* monoclinic ZrHfBr₄Cl₂ (space group C2/m): r²SCAN+rVV10 density 4.73 g/cm³, energy above competing phases 31 meV/atom, cohesive energy 4.37 eV/atom, states at Fermi level 0.16 per eV per atom
* rhombohedral Ba₂N (space group R3̄m): r²SCAN resistivity at 300 K 71.5 μΩ cm [expt.: resistivity 160 μΩ cm (293 K, ideal resistivity)]